Computed values

compound; space group; method; remark; formation energy [eV atom⁻¹]; measured
LaLuNb2O8; I-4, tetragonal; r2SCAN; -; -3.40; -
YCu2Al3; P6/mmm, hexagonal; PET-OMat-S (machine-learned potential); -; -0.44; -
BaSrGe; F-43m, cubic; HSE06; -; -0.54; -
NaYSeTe; R3m, rhombohedral; PET-MAD-S 1.6 (machine-learned potential); -; -1.80; -
CdHgZn2TeSe3; Cm, monoclinic; r2SCAN; -; -0.60; -
Sc6Sn2O; Fm-3m, cubic; r2SCAN; -; -1.11; -
Hf2Zr2Se4STe3; Pm, monoclinic; r2SCAN+D3(BJ); -; -1.39; -
Bi2OSe2; Cmc2_1, orthorhombic; PBEsol; -; -0.64; -
Pd4CuAuSn4; C2/m, monoclinic; PBEsol; -; -0.39; -
Zn3Si; P6_3/mmc, hexagonal; PBEsol; -; 0.21; -
Ti2Ru; Cmcm; r2SCAN+rVV10; -; -0.58; -
Ti2FeIr2PtAl2; P-4m2, tetragonal; optB88-vdW; doubtful: it includes the strain energy of another functional's geometry; -0.90; -
BaPdH2; R-3m, rhombohedral; RPA@r2SCAN; -; -0.51; -
Au3TaSe2Te2; Cmm2, orthorhombic; HSE06; doubtful: it includes the strain energy of another functional's geometry; -0.37; -
BaRhAl6; P4/mmm; PBEsol; -; -0.41; -
ordered Ta0.5Nb0.5Pd; P4/mmm, tetragonal; PET-OMat-S (machine-learned potential); -; -0.30; -
ZrPt2S2Se4; P3m1; r2SCAN+D3(BJ); -; -0.88; -
SrAgCuSi2; I-4m2, tetragonal; r2SCAN+SOC; -; -0.31; -
ZrPtSi2; R-3m, rhombohedral; r2SCAN; -; -0.74; -
KRbNa2Cd2Te4; C222, orthorhombic; AM05; doubtful: it includes the strain energy of another functional's geometry; -0.74; -
HfIrPdIn; F-43m, cubic; AM05; -; -0.67; -
Ba2AgAu; P3m1; LDA; doubtful: it includes the strain energy of another functional's geometry; -0.20; -
ZrPt2Se5Te; Cm, monoclinic; HSE06+D3(BJ); -; -0.70; -
Nb2CN; Pmmn, orthorhombic; LDA; -; -1.05; -
Au2HgGeTe4; I-42m, tetragonal; r2SCAN; -; -0.07; -
K2MgTiTe4; I-42m, tetragonal; PBEsol; -; -0.83; -
Sn3PtS7Te; R3m, rhombohedral; LDA; doubtful: it includes the strain energy of another functional's geometry; -0.43; -
ordered Hf0.5Ti0.5O2; I-4m2, tetragonal; r2SCAN+D3(BJ)-ATM; -; -3.54; HfTiO4 (orthorhombic alpha-PbO2 type, disordered, Pbcn): formation enthalpy = -2034 kJ/mol (powder, 298 K, oxide-melt solution calorimetry with tabulated oxide enthalpies)
TaNi2Cu; I4/mmm, tetragonal; r2SCAN-L; -; -0.18; -
Ta2PdSb3; P-4m2; AM05; -; -0.16; -
BaYSe2F; P4/mmm, tetragonal; BEEF-vdW; -; -2.63; -
Ti4IrAg; P4/mmm, tetragonal; vdW-DF2; -; -0.38; -